crystal	space group	system	functional	remark	result	lab value
rock-salt RbF	-	r²SCAN-relaxed geometry	G0W0 from r2SCAN	-	calculated VBM–CBM gap 9.71 eV	band gap 10.3 eV (NaCl structure)
spinel CoCr2O4	-	-	PBE0	-	volume per atom 10.3 Å³/atom	volume 10.34 Å³/atom (diffraction)
cubic NaClO3	-	-	HSE06+D3	-	calculated minimum direct energy gap 7.67 eV	-
Heusler Co2FeGa	-	-	r2SCAN0	-	formation energy -0.30 eV per atom	formation enthalpy -103.2 kJ/mol (powder, 298 K, high-temperature direct synthesis calorimetry)
GdAgGe	P-62m	-	revPBE+D3	-	m_spin(Gd) 6.98 Bohr magnetons	-
orthopyroxene MnGeO3	-	-	vdW-DF2	in its own antiferromagnetic order	net magnetization 0.00 μB per atom	-
rock-salt RbI	Fm-3m	-	revTPSS	-	bulk modulus 9 GPa	bulk modulus 10.5 GPa (rocksalt, 298 K, isothermal, from compiled compressibilities)
Re2C	P63/mmc	-	r2SCAN+rVV10	-	isotropic modulus of rigidity 288 GPa; tensile modulus (isotropic) 707 GPa; isotropic Poisson's ratio 0.228; C11 782 GPa; C12 240 GPa; C13 216 GPa	-
tetragonal SrC2	-	-	r2SCAN+D3	-	formation energy -0.14 eV per atom	formation enthalpy -18 kcal/mol (298 K)
C15 ZrZn2	-	-	r2SCAN+D4	-	volume per atom 16.4 Å³/atom	volume 16.86 Å³/atom (diffraction)
pyrite-type MnTe2	Pa-3	-	HSE06	in its own antiferromagnetic order	net magnetization 0.00 μB per atom	-
Co2VGa	Fm-3m	-	r2SCANh	-	volume per atom 11.7 Å³/atom	volume 12.08 Å³/atom (diffraction)
monoclinic Sr2CaWO6	-	-	LAK	-	unit-cell parameter a 5.798 Å; unit cell dimension b 5.914 Å; cell length c 10.082 Å; lattice parameter β 125.20 deg	a = 5.77, b = 5.854 Å (powder X-ray diffraction, on the paper's own axes)
ilmenite-type CoTiO3	-	-	HSE06+D3	D3 may have made this false	formation energy -2.54 eV per atom	formation enthalpy -1208 kJ/mol (298 K, Kubaschewski's thermochemical tables)
Li2Mo2O5(SeO3)2	Pmn21	-	RPBE	-	unit-cell parameter a 8.568 Å; unit cell dimension b 17.452 Å; cell length c 20.190 Å	-
Nb3Ir	Pm-3n	-	PBE0	-	unit-cell parameter a 5.132 Å	a = 5.135 Å (A15)
BeAl2O4	Pnma	-	PBEsol	-	formation energy -3.04 eV per atom	formation enthalpy -2301.2 kJ/mol (orthorhombic, 298 K)
SrGa2O4	P21/c	-	PBE	-	volume per atom 14.9 Å³/atom	volume 14.42 Å³/atom (diffraction)
Sm2Mn3Sb4S12	C2/m	-	revPBE	4f moments left out	m_spin(Mn) 4.17 Bohr magnetons	-
rock-salt VN	Fm-3m	-	PBE	-	m_spin(V) 0.00 Bohr magnetons	-
fcc Rh	-	-	r2SCAN	-	tensile modulus (isotropic) 408 GPa; isotropic Poisson's ratio 0.259; C11 445 GPa; C12 200 GPa; C13 200 GPa; C33 445 GPa	Young's modulus 372 GPa (fcc), Poisson's ratio 0.26 (fcc, 298 K, annealed), C11 413 GPa (single crystal), C12 194 GPa (fcc, 300 K)
UO2	Fm-3m	-	rVV10	-	volume per atom 13.7 Å³/atom	volume 13.63 Å³/atom (diffraction)
η-carbide-type Ti4Ni2O	-	-	LDA	-	volume per atom 12.1 Å³/atom	volume 12.98 Å³/atom (diffraction)
Tl4PbTe3	I4/mcm	at the r2SCAN+rVV10 geometry	QSGW	-	calculated VBM–CBM gap 0.85 eV	band gap 0.19 eV (tetragonal, single crystal, ellipsometry / UV-vis diffuse reflectance)
rock-salt LaSb	Fm-3m	-	revPBE+D3	-	volume per atom 33.4 Å³/atom	volume 34.17 Å³/atom (diffraction)
hcp Gd	P63/mmc	-	r2SCAN0	-	C33 74.8 GPa; C44 22.4 GPa; C66 33.9 GPa	C33 71.2 GPa (hexagonal, single crystal, 298 K), C44 20.75 GPa (295 K, measured values compiled by Hearmon)
Ni31Si12	P321	-	r2SCANh	-	formation energy -0.47 eV per atom	formation enthalpy -1850 kJ/mol
CoSb3 skutterudite	-	-	AM05	-	bulk modulus 96 GPa	bulk modulus 90 GPa (skutterudite, 298 K, 99% dense)
Cs2AgF4	Cmce	-	optB86b-vdW	in its own antiferromagnetic order	net magnetization 0.00 μB per atom	saturation moment per atom 0.1143 μB (K2NiF4-type layered perovskite, powder, 5 K, field-magnetization scan)
Sc5Si3	P63/mcm	-	r2SCAN	-	formation energy -0.81 eV per atom	formation enthalpy -719.1 kJ/mol (solute-solvent drop calorimetry at 1473 K)
CsNbB2O6	Pmn21	r²SCAN-relaxed geometry	mBJ	-	calculated VBM–CBM gap 4.22 eV	-
tetragonal SrMoO4	-	r²SCAN-relaxed geometry	DD-r2SCANH with spin-orbit coupling	-	calculated minimum direct energy gap 6.65 eV	-